Computed values

Ba2FeH6 [Fm-3m] | HSE06 | theoretical smallest direct gap: 3.544 eV | hole mass (harmonic mean over directions): 9.110 m_e
TaMo5 [P-3m1] | LDA | theoretical band gap: 0.0 eV
BaPdO3 [C2/m] | r2SCAN+D3(BJ)-ATM | lowest optical phonon at the zone centre (negative if imaginary): 47.47 cm⁻¹ | mean electronic relative permittivity: 5.396 | long-wavelength refractive index (mean over directions): 2.323
Ba3In2O6 [I4/mmm], +3% shear strain between [110] and [001] | HSE06 | theoretical band gap: 2.1 eV [measured: unstrained Ba3In2O6 (tetragonal, I4/mmm): band gap = 2.8 eV (powder)]
K3AuO2 [Ibam] | optB88-vdW (remark: doubtful) | hole mass (harmonic mean over directions): 6.996 m_e
Nb2CdC [P63/mmc] | rSCAN | theoretical band gap: 0.0 eV
Sc2GaN3 [Pmmm], on the lattice of Sc2InN3 | RS-DDH | theoretical band gap: 1.4 eV
CaCd2ZnS4 [R3m] | GGA-PBEsol | volume: 24 Å³ per atom
NbIrPb [F-43m] | PET-OMat-S (machine-learned potential) | volume: 21 Å³ per atom
ordered Ge0.125Si0.875C [F-43m] | GFN1-xTB (tight binding) | elastic constant C44: 171.6 GPa | Poisson's ratio (Hill average): 0.226 | Vickers hardness (empirical estimate): 20.18 GPa | longitudinal speed of sound in a polycrystal: 10.65 km/s | transverse speed of sound in a polycrystal: 6.336 km/s | elastic Debye temperature: 928.4 K
Zr2Al [I4/mmm] | r²SCAN | resistivity from phonons at 300 K (in the basal plane): 28.11 μΩ cm | resistivity from phonons at 300 K (along c): 44.13 μΩ cm | electron-phonon coupling constant λ: 0.578 | electrons' mean free path at 300 K: 4.082 nm [measured: Zr2Al (phase not stated): resistivity = 80 μΩ cm (293 K)]
ordered PbZnSe1.5Te0.5 [Pm] | HSE06 | theoretical band gap: 1.4 eV